Simulation summary

crystal  space group  functional  mean atomic volume [Å³ per atom]  experiment
HfTa3Mn2Au18  I4mm  DFT (r2SCAN)  17.7  -
CaRhGeSi₂  I4mm, tetragonal  DFT (PBEsol)  17.6  -
C₃NH₅Br  P-1, triclinic  PET-MAD-S 1.6+D3(BJ) (machine-learned potential)  10.6  volume = 10.66 Å³/atom (100 K, diffraction)
InAl₂PSb₂  Imm2, orthorhombic  DFT (PBEsol)  27.6  -
In₂SiS  P-4m2, tetragonal  DFT (PBEsol)  26.8  -
Ag₂HgSiS₃Se  Cm, monoclinic  DFT (PBEsol)  22.4  -
PtCoO₂ delafossite  -  DFT (PBEsol)  10.1  -
SrAu₂SnSeS₃  P1, triclinic  DFT (PBEsol)  25.3  -
Sr₂PdCuAs₄  Amm2, orthorhombic  PET-OMAD-S (machine-learned potential)  21.1  -
L21 TiCo₂Sn  -  SevenNet-l3i5 (machine-learned potential)  14.1  volume = 14.02 Å³/atom (diffraction)
BaPdAlSi2  I-4m2  PET-OMAD-S (machine-learned potential)  19.7  -
ordered Sc₂Te₀.₂₅S₀.₇₅  I4mm, tetragonal  PET-MAD-S 1.6 (machine-learned potential)  22.0  -